1. rhombohedral CdCl₂ (R-3m, no. 166), sheet, 4 layers: LDA (VWN) calculated electronic band gap 3.33 eV [measured: bulk CdCl2 (R-3m): band gap 6.4 eV (single crystal, near-normal-incidence reflectance)]
2. orthorhombic MgZn₂O₃(010) slab (Imm2, no. 44), 14.7 Å film: HSE06@PBE calculated electronic band gap 3.24 eV [measured: MgZn2O3 (alloy, P63mc): band gap 3.99 eV (film, optical transmission)]
3. wurtzite ZnO(10-10) slab (P6₃mc, no. 186), 5.7 Å film: HSE06@PBE calculated electronic band gap 2.96 eV [measured: bulk ZnO (hexagonal, P63mc): band gap 3.35 eV]
4. monoclinic MnZnCl₄ (C2/m, no. 12), sheet, 2 layers: rVV10 calculated electronic band gap 1.67 eV
5. tetragonal RbKCd₂Cl₆ (P4/mmm, no. 123): HSE06@PBE calculated electronic band gap 3.00 eV
6. Ta3Nb3C4N2 (C2): BLYP calculated electronic band gap 0.00 eV
7. rhombohedral Sc₃AlO₆ (R3, no. 146): PBE0 calculated electronic band gap 7.05 eV
8. tetragonal Ti₂CO₂ (I-4m2, no. 119), sheet, 1 layer: optB88-vdW calculated electronic band gap 1.15 eV
9. tetragonal Ag₂NiSn (P4/nmm, no. 129): MS2 calculated electronic band gap 0.00 eV
10. orthorhombic Sb₂Se₃ (Pnma, no. 62), sheet, 2 layers: r²SCAN+D4 calculated electronic band gap 0.94 eV [measured: bulk Sb2Se3 (Pnma): band gap 1.15 eV]
11. rhombohedral GeSb₂SeTe₃ (R3m, no. 160), sheet, 1 layer: HSE06 hybrid DFT calculated electronic band gap 0.45 eV
12. tetragonal ZrTiO₄ (I4₁/a, no. 88): GW (G0W0@PBEsol) calculated electronic band gap 4.98 eV [measured: ZrTiO4 (alloy, Pbcn): band gap 3.65 eV (diffuse reflectance at room temperature)]
13. 4H-SiC (P63mc), (10-10) surface, 8.0 Å film, hydrogen-capped: HSE06@PBE calculated electronic band gap 3.77 eV [measured: bulk SiC (4H, P63mc): band gap 3.26 eV (below 5 K)]
14. tetragonal ZnSe (P4/nmm, no. 129), sheet, 2 layers: HSE06@PBE calculated electronic band gap 2.97 eV [measured: bulk ZnSe (cubic, F-43m): band gap 2.8 eV]
15. La4Hf3TiO14 (R-3m): GGA-PBE calculated electronic band gap 3.26 eV
16. WVO4 (P21): vdW-DF2 calculated electronic band gap 0.00 eV
17. zinc-blende GaAs: HSE06 hybrid DFT calculated electronic band gap 1.02 eV [measured: band gap 1.43 eV (bulk)]
18. NaKCl2 (R-3m), (11-20) surface, 6.4 Å film: HSE06@PBE calculated electronic band gap 5.37 eV
19. trigonal Al₆SbAs₅ (P31m, no. 157): PBE0@PBE calculated electronic band gap 2.75 eV
20. monoclinic CaSc₂Te₂Se₂ (P2/m, no. 10): HSE06 hybrid DFT calculated electronic band gap 1.20 eV
21. hexagonal LiCaP(10-10) slab (P-62m, no. 189), 18.0 Å film: HSE06@PBE calculated electronic band gap 1.62 eV
22. Si3GeSn2 (Imm2), (100) surface, 6.2 Å film, hydrogen-capped: HSE06@PBE calculated electronic band gap 1.67 eV
23. Ga2AlInP4 (Pm): HSE06 hybrid DFT calculated electronic band gap 2.03 eV
24. tetragonal CaNiZnP₂(100) slab (I-4m2, no. 119), 7.7 Å film: GGA-PBE calculated electronic band gap 0.00 eV
25. orthorhombic Ga₂AlAs₃(110) slab (Cmc2₁, no. 36), 11.8 Å film: HSE06@PBE calculated electronic band gap 1.95 eV
26. rhombohedral CdGeP₂(11-20) slab (R3m, no. 160), 6.0 Å film: GGA-PBEsol calculated electronic band gap 0.00 eV [measured: bulk CdGeP2 (I-42d): band gap 1.8 eV]
27. GeSiO4 (Cmmm): GGA-PBE calculated electronic band gap 2.72 eV
28. monoclinic GaAl₂PAs₂ (Cm, no. 8): HSE06 hybrid DFT calculated electronic band gap 2.10 eV
29. monoclinic Na₃MnCAsO₇ (P2₁/m, no. 11): r2SCAN meta-GGA calculated electronic band gap 2.04 eV
30. Na2SnSe3 (P-1): GGA-PBE calculated electronic band gap 1.14 eV
31. tetragonal Li₂PdH₄(101) slab (I4/mmm, no. 139), 14.7 Å film: GGA-PBE calculated electronic band gap 1.65 eV
32. monoclinic Ga₃Al₂N₅ (Cm, no. 8): HSE06@PBE calculated electronic band gap 3.90 eV [measured: Al0.4Ga0.6N (alloy, wurtzite, P63mc): band gap 4.22 eV (film, 295 K, optical transmission)]